First-principles data

## Pt7Sc14Sm12 (space group No. 202)
r2SCAN results
atomic volume: 24.8 A^3/atom

## GdGaAl (space group P63/mmc)
r2SCAN results
magnetization M: 0.00 μB/atom

## MnV3O5 (space group P-1)
r2SCAN+U results
atomic volume: 10.8 A^3/atom

## KMnF4 (potassium tetrafluoromanganate(III)) (space group No. 36)
r2SCAN+U results
atomic volume: 14.5 A^3/atom
observed: KMnF4 (P21/c): volume = 14.15 Å³/atom (293 K, diffraction)

## Zr3LiN4 (space group No. 166)
r2SCAN results
formation energy per atom: -1.68 eV per atom

## PdNiRb2F6 (space group No. 139)
r2SCAN+U results
magnetization M: 0.00 μB/atom

## K2MgGeS4 (space group I-4)
r2SCAN results
D_calc: 2.39 g cm⁻³
formation energy ΔE_cp relative to the most competing phases: 30 meV/atom
cohesive energy: 3.61 eV per atom

## MoLiF4 (space group No. 2)
r2SCAN results
atomic volume: 11.1 A^3/atom

## AgLaLi2P2 (space group No. 156)
r2SCAN+rVV10 results
theoretical E_g: 0.66 eV

## NiBaC2 (space group No. 63)
r2SCAN+rVV10 results
atomic volume: 15.5 A^3/atom

## tetragonal Ni2BaAs2
PBEsol results
theoretical E_g: 0.00 eV
observed: band gap = 0 eV (metallic, no gap)

## PtScY (space group No. 62)
r2SCAN results
D_calc: 8.09 g cm⁻³
formation energy ΔE_cp relative to the most competing phases: -29 meV/atom
cohesive energy: 5.67 eV per atom
DOS at the Fermi level: 0.95 per eV per atom

## CoO (cobalt(II) oxide) (space group No. 61)
r2SCAN+U results
atomic volume: 12.5 A^3/atom
observed: CoO (Fm-3m): volume = 9.68 Å³/atom (diffraction)

## HfNI (space group R-3m)
HSE06 with spin-orbit coupling results
minimum direct gap minus fundamental gap from HSE06 with spin-orbit coupling: 1.21 eV
HSE06 energy gap without minus with spin-orbit interaction: 0.44 eV

## Cd2Ru2O7 (space group Fd-3m)
r2SCAN results
theoretical minimum direct band gap: 0.49 eV

## UO2(OH)2·H2O (space group No. 30), NM calculation
r2SCAN+rVV10 results
formation energy per atom: -1.91 eV per atom
observed: UO3(H2O)2 (β, schoepite): formation enthalpy = -436.4 kcal/mol, or -1.892 eV/atom (298 K)